DFT results

σ-Ta2Al, (110) biaxial strain, ε = +3.6%
functional: r²SCAN
volume: 18 Å³/atom

PrFeSiGe in Amm2, -3% strain applied along the [001] axis
functional: PBEsol
volume: 17 Å³/atom

intermetallic Ti4Mo3 in C2/m, (100) biaxial strain, ε = +3%
functional: SevenNet-l3i5 (machine-learned potential)
volume: 16 Å³/atom

intermetallic SrAg2Sn2 in P4/nmm
functional: LDA
volume: 24 Å³/atom
measured: SrAg2Sn2 (I4/mmm): volume = 25.58 Å³/atom (diffraction)

intermetallic MoCo2Pt in I4/mmm, at a pressure of 5 GPa
functional: PBEsol
volume: 12 Å³/atom

Lu2FeO4 (lutetium iron oxide) in I4/mmm
functional: rMS-RPBEl
remark: doubtful: the cells may be in different spin or electronic states, so their differences needn't come from the stated change
volume: 12 Å³/atom

TaNbN2 in Imm2
functional: vdW-DF2
volume: 12 Å³/atom

Li5PSe in P4/mmm
functional: HSE06
volume: 15 Å³/atom

Pb2AlNbO6 (lead aluminum niobium oxide) in Fm-3m
functional: r2SCANh
volume: 12 Å³/atom

SrMoS3 in Pm-3m, at 4.5 GPa
functional: r²SCAN
volume: 21 Å³/atom

S in Pnnm, at 6 GPa
functional: rev-vdW-DF2
volume: 20 Å³/atom
measured: S (Pnnm) at ambient pressure: volume = 26.05 Å³/atom (diffraction)

Hf3Zr3Ta2N2 in Fmmm
functional: HISS
volume: 18 Å³/atom

SiGeS4 in I-4
functional: PBEsol
volume: 23 Å³/atom

HfSeTe in Immm, at a pressure of 4.5 GPa
functional: rVV10
volume: 32 Å³/atom

intermetallic TiTaMoCo in F-43m
functional: rSCAN
volume: 15 Å³/atom

LiLa2FeO6 in R-3, +0.75% uniaxial strain along [0001]
functional: SevenNet-0 (machine-learned potential)
remark: not the ground state
volume: 12 Å³/atom

LaBi in P4/mmm
functional: PET-OMAD-S (machine-learned potential)
volume: 32 Å³/atom

CoCrF6 (cobalt chromium fluoride) in R-3
functional: r²SCAN
volume: 11 Å³/atom

Cr2B (chromium boride) in Fddd, (001) biaxial strain, ε = +1.2%
functional: SevenNet-l3i5 (machine-learned potential)
volume: 10 Å³/atom
measured: unstrained Cr2B (I4/mcm): volume = 9.67 Å³/atom (diffraction)

CaLi4P2 (calcium lithium phosphide) in R-3m
functional: r²SCAN
volume: 16 Å³/atom

Cd3MgSSe3 in P3m1
functional: PBEsol
volume: 27 Å³/atom

intermetallic MgIrLi2 in I4/mmm
functional: AM05
volume: 15 Å³/atom

La2Cr2CSi2 in I4/mmm
functional: r²SCAN
volume: 19 Å³/atom

TaWSSe3 in P-3m1, at a pressure of 2 GPa
functional: rVV10
volume: 21 Å³/atom

intermetallic Mg3La3Pt2Ni in P-62m
functional: PBEsol
volume: 22 Å³/atom

NbMo2PtTe8 (niobium molybdenum platinum telluride) in P2/m
functional: rev-vdW-DF2
volume: 26 Å³/atom

intermetallic Ta3Pd in Cmmm
functional: EAM (force field)
remark: doubtful: it relaxed to a cell whose proportions differ from the given one's by over 8%
volume: 18 Å³/atom

IrAlO4 (iridium aluminum oxide) in Cmmm
functional: PBEsol
volume: 10 Å³/atom

anticotunnite Mg2Ge
functional: r²SCAN
volume: 20 Å³/atom

Ta4Sb2AsP in P-3m1
functional: r²SCAN
volume: 19 Å³/atom

C54 TiGe2 in Fddd
functional: optB88-vdW
volume: 16 Å³/atom
measured: volume = 15.97 Å³/atom (diffraction)

intermetallic Cs2CdPb in Cmcm
functional: PBEsol
volume: 45 Å³/atom